DFT results

Task: estimate the MS2 result for Cd2SeTe (P3m1).
Answer: calculated smallest direct gap 0.467 eV

Q: What does PET-OMat-S+D3(BJ) (machine-learned potential) give for ordered Hf0.75Zr0.25O2 (P-42m)?
A: The mean atomic volume is 11.1 Å³ per atom.

Q: What does MACE-MPA-0 (machine-learned potential) give for Ba2IrO4 (I4/mmm) (remark: without LO-TO splitting)?
A: The ω_max(Γ) is 487 cm⁻¹.

Task: estimate the GGA-PBE result for AlGa5N6 (R3).
Answer: heat of formation -0.60 eV atom⁻¹

Task: estimate the PBE+D3(BJ) result for ordered WS0.25Se1.75 (Pm) (remark: doubtful).
Answer: conduction-band effective mass 0.47 m_0

Q: What does r²SCAN give for Al3MoNiPt (Amm2) (uniaxial strain ∥ [100]: -2.4%)?
A: The lattice parameter a is 3.396 angstrom, the lattice parameter b is 3.957 angstrom, the length of lattice vector c is 12.27 angstrom, the crystallographic density D_x is 8.671 g/cc, the mean distance to the closest neighbouring atom is 2.592 angstrom and the min. Mo–1NN distance is 2.608 angstrom.

Q: What does GGA-PBE give for AgInPCl (P-6m2) (at 6 GPa)?
A: The lattice parameter a is 4.477 angstrom, the length of lattice vector c is 5.435 angstrom, the crystallographic density D_x is 5.088 g/cc, the mean distance to the closest neighbouring atom is 2.585 angstrom, the min. P–1NN distance is 2.585 angstrom and the longest P–X distance (X = first-shell neighbor) is 2.718 angstrom.

Q: What does PET-OMat-S (machine-learned potential) give for TaN (P63/mmc)?
A: The mean atomic volume is 10.9 Å³ per atom.
In experiments on it, the volume is 9.89 Å³/atom (diffraction).

Q: What does GGA-PBEsol give for CoCuAl (Imma) (at 12 GPa)?
A: The lattice parameter a is 4.503 angstrom, the lattice parameter b is 4.617 angstrom, the length of lattice vector c is 6.605 angstrom, the crystallographic density D_x is 7.230 g/cc, the mean distance to the closest neighbouring atom is 2.410 angstrom and the min. Co–1NN distance is 2.308 angstrom.

Task: estimate the GGA-PBEsol result for Ta (Im-3m) (at 2 GPa).
Answer: near-Fermi-level density of states (DOS, window half-width ≈ 0.2 eV) 1.288 states/eV per atom, average Fermi velocity 6.212 10⁵ m/s, G_Hill 71.58 GPa, Young's modulus E in the Hill approximation 193.4 GPa, C11 299.4 GPa and C12 174.5 GPa
In the lab, Ta (Im-3m) at ambient pressure shows a shear modulus of 69 GPa (annealed). In the lab, Ta (bcc, Im-3m) at ambient pressure shows a C11 of 262 GPa. In the lab, Ta (body-centered cubic, Im-3m) at ambient pressure shows a Young's modulus of 186 GPa (298 K). In the lab, Ta (cubic, Im-3m) at ambient pressure shows a C12 of 154.46 GPa (single crystal, 298 K).

Q: What does GGA-PBEsol give for AlAs2O6Sc (R3) (at p = 7.5 GPa)?
A: The lattice parameter a is 5.394 angstrom, the length of lattice vector c is 13.97 angstrom, the crystallographic density D_x is 4.498 g/cc, the mean distance to the closest neighbouring atom is 1.858 angstrom and the average Sc-site bond length (3 nearest neighbors) is 1.965 angstrom.

Task: estimate the r²SCAN result for CMo3N3Ti (P3m1) ((11-20) biaxial strain, ε = -2.25%).
Answer: lattice parameter a 2.844 angstrom, length of lattice vector c 21.96 angstrom, crystallographic density D_x 8.258 g/cc, mean distance to the closest neighbouring atom 2.117 angstrom, min. C–1NN distance 2.123 angstrom and longest C–X distance (X = first-shell neighbor) 2.177 angstrom

Q: What does EAM (force field) give for ordered W0.5Mo0.5 (Cmmm) ((010) biaxial strain, ε = -2%)?
A: The mean atomic volume is 15.5 Å³ per atom.

Q: What does GGA-PBEsol give for BrIn2Ni3P (R3m) ((0001) biaxial strain, ε = -1%)?
A: The lattice parameter a is 5.307 angstrom, the length of lattice vector c is 13.89 angstrom, the crystallographic density D_x is 7.597 g/cc, the mean distance to the closest neighbouring atom is 2.326 angstrom, the min. Br–1NN distance is 2.357 angstrom and the longest Br–X distance (X = first-shell neighbor) is 2.357 angstrom.

Q: What does GGA-PBEsol give for CdHgS2 (P3m1)?
A: The mean atomic volume is 25.2 Å³ per atom.

Q: What does Stillinger-Weber (force field) give for a sheet of WMoS2Se2 (+2.25% biaxial strain in its plane) (remark: without LO-TO splitting)?
A: The ω_max(Γ) is 466 cm⁻¹.